Calculated properties

compound, symmetry, system, method, result, experiment
Ta3NbCr2, P4/mmm, on the lattice of Ta3NbMo2, r2SCAN+rVV10, DOS within ~0.2 eV of E_F 1.181 states/eV per atom, -
InMnVBr6, No. 149, -, PBEsol+SOC, net spin moment 0.8 μ_B/atom, -
ordered Mg0.5Zn0.5Se, No. 115, at 4 GPa, HSE, mean atomic volume 23 A^3/atom, -
KBrCl2, No. 166, -, PBE0, frequency of the lowest Γ-point optical mode (negative values denote imaginary frequencies) 39.80 cm⁻¹, -
NbMo2, No. 63, at 4 GPa, GGA-PBEsol, calculated band gap E_g 0.0 eV, -
Hg3STe2, No. 44, -, GGA-PBEsol, mean atomic volume 31 A^3/atom, -
Hf2Ti3Ir, No. 166, -, HSE, formation energy from the elements -0.5 eV/atom, -
Cs2H2FCl3, Fmm2, +2.4% uniaxial strain along [100], M06-SX, calculated smallest valence-to-conduction band gap at the same k-point 6.049 eV, -
Nb4CN3, No. 38, -, GGA-PBEsol, frequency of the lowest Γ-point optical mode (negative values denote imaginary frequencies) 210.4 cm⁻¹; dimensionless electron–phonon coupling λ_el-ph 0.221; mean free path l_e of conduction electrons at 300 K 9.141 nm, -
Ga4SiGe3P4, No. 8, -, GGA-PBEsol, calculated band gap E_g 0.7 eV, -
γ''-NbNi3, -, -, r²SCAN, unit cell dimension a 3.606 angstrom; lattice constant c 7.415 angstrom; ρ 9.264 g/cm3; average nearest-neighbor distance 2.550 angstrom; minimum first-shell coordination distance d_min of Ni 2.550 angstrom; distance from nickel to the furthest atom in its first coordination sphere 2.586 angstrom, "a = 3.62, c = 7.41 Å (diffraction)"
MgHf2N, No. 12, -, PET-OMAD-S (machine-learned potential), maximum phonon frequency at Γ (simulation cell) 522.9 cm⁻¹, -